Computed values

PBEsol gives Sn substituting for Mg (13-fold site) in Mg2Ga (P-62c) (8.33% Sn) a DOS within ~0.4 eV of EF of 0.349 states/eV per atom.

r2SCAN predicts that neutral antisite Mo on the Ta sublattice in Ta2NbMoSe8 (No. 187) (36 atoms per supercell) has a DOS within ~0.4 eV of EF of 0.505 states/eV per atom.

r2SCAN predicts that neutral antisite Zn on the Ni sublattice (next to 10 Ni and 2 Zn) in Ni7Zn (No. 225) (32 atoms per supercell) has a DOS within ~0.4 eV of EF of 0.959 states/eV per atom, a spin polarization near the Fermi level of -62.95 %, a total magnetic moment per cell of 15.61 μ_B and a largest atomic spin magnetic moment of 0.763 μ_B.

rVV10 gives Br incorporated on the S sublattice in HfSTe (No. 11) (1 out of 8) a DOS within ~0.4 eV of EF of 0.288 states/eV per atom.

LDA gives L12 titanium trialuminide a DOS within ~0.4 eV of EF of 0.552 states/eV per atom.

LDA predicts that Mg4MnNi7 (Cmm2) (close pair) has a DOS within ~0.4 eV of EF of 0.876 states/eV per atom and a largest atomic spin magnetic moment of 2.630 μ_B.

HISS gives EuRu2P2 (No. 139) a DOS within ~0.4 eV of EF of 0.242 states/eV per atom, a spin polarization near the Fermi level of 13.07 % and a largest atomic spin magnetic moment of 6.928 μ_B.

BEEF-vdW predicts that Y substituting for Ca in Ca2RuIr3Si4 (P-4m2) (1 in 8) has a DOS within ~0.4 eV of EF of 0.462 states/eV per atom.

HSE06 gives Al incorporated on the Zn sublattice (next to 1 Ni, 7 Rh and 6 Zn) in Rh2NiZn3 (No. 164) (1 out of 18) a DOS within ~0.4 eV of EF of 0.262 states/eV per atom.

r2SCAN predicts that Au incorporated on the As sublattice in Cu3AsS4 (No. 215) (1 out of 4) has a DOS within ~0.4 eV of EF of 0.502 states/eV per atom.

r2SCAN gives a neutral vacancy on the Cr sublattice in Hf2TiCrN4 (No. 119) (32 atoms per supercell) (remark: doubtful) a DOS within ~0.4 eV of EF of 0.309 states/eV per atom, a total magnetic moment per cell of 8.95 μ_B and a largest atomic spin magnetic moment of 2.801 μ_B.

LAK predicts that Pb substituting for Cr in C15 NbCr2 (Fd-3m) (1 in 16) has a DOS within ~0.4 eV of EF of 0.840 states/eV per atom.

PBEsol gives Au2CuSn (No. 160) a DOS within ~0.4 eV of EF of 0.338 states/eV per atom.

PBEsol predicts that Y incorporated on the Sc sublattice (10-fold site) in Sc2PdZn5 (No. 11) (1 out of 8) has a DOS within ~0.4 eV of EF of 0.461 states/eV per atom.

AM05 predicts that FeCo5Pt6 (P4/mmm) has a DOS within ~0.4 eV of EF of 1.087 states/eV per atom, a spin polarization near the Fermi level of -57.14 % and a largest atomic spin magnetic moment of 2.893 μ_B.

r2SCAN predicts that Au2AgZn (No. 123) has a DOS within ~0.4 eV of EF of 0.250 states/eV per atom.

r2SCAN predicts that YSc3Si6Ge6 (Cm) has a DOS within ~0.4 eV of EF of 0.332 states/eV per atom, a GH of 63.85 GPa, a Hill-averaged Young's modulus of 154.8 GPa, a ΔH_mix relative to Y2Si3Ge3 (C2/m) and Sc2Si3Ge3 (C2/m) of 9.568 meV per atom, a Poisson's ratio (Voigt–Reuss–Hill average) of 0.212 and a longitudinal wave velocity of the polycrystalline aggregate of 6.077 km/s.

SCAN+rVV10 predicts that Co3Ga (No. 221) has a DOS within ~0.4 eV of EF of 0.913 states/eV per atom, a spin polarization near the Fermi level of -69.31 % and a largest atomic spin magnetic moment of 1.540 μ_B.

HSE06 predicts that a neutral Pd-on-Ca antisite in CaYRhPd (F-43m) (32-atom cell) has a DOS within ~0.4 eV of EF of 0.365 states/eV per atom.

BEEF-vdW predicts that a neutral vacancy on the Rh sublattice in SrMgRh2Ge2 (No. 99) (24 atoms per supercell) has a DOS within ~0.4 eV of EF of 0.451 states/eV per atom.

Experimentally, FePt3 (Pm-3m) has an ordered moment of 3.3 μB (for Fe, neutron diffraction). AM05 gives L12 FePt3 (Pm-3m) (remark: not the ground state) a DOS within ~0.4 eV of EF of 1.147 states/eV per atom, a spin polarization near the Fermi level of -41.43 % and a largest atomic spin magnetic moment of 3.214 μ_B.

r2SCAN gives Zr2CoNiBi2 (No. 115) a DOS within ~0.4 eV of EF of 0.481 states/eV per atom, a GH of 61.45 GPa, a Hill-averaged Young's modulus of 158.1 GPa, a Poisson's ratio (Voigt–Reuss–Hill average) of 0.286, a longitudinal wave velocity of the polycrystalline aggregate of 4.541 km/s and a polycrystalline shear wave velocity of 2.485 km/s.

optPBE-vdW gives Ta incorporated on the Al sublattice in Pt2CuAl (No. 123) (1 out of 8) a DOS within ~0.4 eV of EF of 0.254 states/eV per atom.

r2SCAN gives a neutral Fe vacancy in Fe2CoGe (P4/mmm) (32-atom cell) a DOS within ~0.4 eV of EF of 0.627 states/eV per atom, a spin polarization near the Fermi level of -39.82 %, a total magnetic moment per cell of 54.78 μ_B and a largest atomic spin magnetic moment of 2.932 μ_B.